DFT results

compound  space group  case  functional  remark  result  observed
GaIn₂Te₃  -  2D form  PBE  -  CBM depth below vacuum 3.73 eV  -
AlGa₂InSe₆  R3  [0001] axis strained by -3%, remaining dimensions unchanged  PBEsol  -  strain energy 7.752 meV/atom; stress along the uniaxial loading direction (positive for tension) -3.693 GPa  -
NiZn  R3̄m  CuPt-type starting geometry  PBE  -  volume per atom 12.2 Å³ per atom  NiZn (Pm-3m): volume = 12.30 Å³/atom (diffraction)
Si₂TiZr  Cmmm  constrained to the NbTiSi₂ lattice  BLYP  -  mean density of states in a window of roughly ±0.2 eV centred on EF 0.625 states/eV per atom  -
Cu₂Se₄SnSr  Ama2  -  PBE  -  formation energy -0.71 eV per atom  -
GeO₆Ti₂  C222  -  PBE  doubtful  conduction-band effective mass 1.58 mₑ  -
AuGa8Sb  C222  -  PET-OMat-S (machine-learned potential)  without LO-TO splitting  highest phonon wavenumber at q = 0 (without LO–TO splitting) 173 cm^-1  -
cotunnite (Cl₂Pb)  Pnma  -  AM05  -  volume per atom 26.5 Å³ per atom  volume = 25.91 Å³/atom (diffraction)
ZrSi2-type HfSi₂  -  -  PBEsol  -  mean density of states in a window of roughly ±0.2 eV centred on EF 0.225 states/eV per atom  -
MgReSbBi  I4/mmm  -  PBEsol  -  unit-cell parameter a 4.297 Å; lattice parameter c 19.24 Å; crystal density 10.12 g/cc; nearest-neighbor distance averaged over all atoms 2.908 Å; d_min(Re–first shell) 2.816 Å; maximum distance from Re to its first-shell neighbors 3.038 Å  -
CoIrRuTa  Pmmm  -  PET-OMat-S (machine-learned potential)  -  volume per atom 14.0 Å³ per atom  -
In₂SeTe  Cm  uniaxial strain ∥ [100]: -1.6%  PBE+D3(BJ)  doubtful: the gap is so narrow that the bands may be inverted  conduction-band effective mass 0.06 mₑ  -
GeHgLi₄O₄  C2/m  -  SevenNet-0 (machine-learned potential)  -  bulk modulus B0 69 GPa  -
C₃Ge₂Si₅  I4̄m2  P = 4.5 GPa  GFN1-xTB (tight binding)  -  volume per atom 14.7 Å³ per atom  -
AsGaIn₂N₂  Imm2  -  PBEsol  -  crystal density 6.397 g/cc; nearest-neighbor distance averaged over all atoms 2.107 Å; unit-cell parameter a 3.683 Å; lattice constant b 10.73 Å; lattice parameter c 5.286 Å; mean bond length between the N site and its 4 nearest neighbours 2.138 Å  -
Mo₂SnTe₈Ti  C2/m  -  PBEsol  -  crystal density 6.885 g/cc; nearest-neighbor distance averaged over all atoms 2.737 Å; unit-cell parameter a 12.73 Å; lattice constant b 7.131 Å; lattice parameter c 8.458 Å; lattice angle β of the conventional cell 119.9 deg  -
Cl₂Cu₂O₄Zn₃  I4/mmm  -  SevenNet-l3i5 (machine-learned potential)  doubtful: it includes the strain energy of another functional's geometry  formation energy -0.64 eV per atom  -
NbO₈Ti₃  P2/m  ε_biax = -1% in the (010) plane  r2SCAN  doubtful  mean density of states in a window of roughly ±0.4 eV centred on EF 0.331 states/eV per atom  -
InAl2P2As  I-4m2  -  PET-OMat-S (machine-learned potential)  without LO-TO splitting  highest phonon wavenumber at q = 0 (without LO–TO splitting) 412 cm^-1  -
In3GaSe4  I-42m  -0.5% biaxial strain in the (001) plane  LDA  -  volume per atom 24.3 Å³ per atom  -
MoReS₈W₂  P6̄m2  -  optB88-vdW  doubtful: it includes the strain energy of another functional's geometry  formation energy -1.01 eV per atom  -
Co₆W  I4/mmm  -  PET-OMat-S (machine-learned potential)  -  lowest optical phonon frequency at Γ (imaginary shown as negative) 88.33 cm^-1  -
PdNi  R-3m  -1.5% uniaxial strain along [11-20]  LAK  -  computed band gap 0.00 eV  -
TiNbCo4Al2  P-4m2  +1% biaxial strain in the (001) plane  PW91  doubtful: the average over energy may be far from the value at the Fermi level itself, and can even change the other way  mean density of states in a window of roughly ±0.2 eV centred on EF 0.925 states/eV per atom  -